First-principles data

We ran DFT-HSE06 on WN2 (P6422) and found that its average volume per atom is 21 Å³/atom. As measured, WN2 (R-3m) has a volume of 13.18 Å³/atom (diffraction).